At the DFT-LDA level, pyrite-type RuSe<sub>2</sub> shows a calculated E<sub>gap</sub> of 0.29 eV. Experiment gives it a band gap of 0.76 eV (single crystal, optical absorption).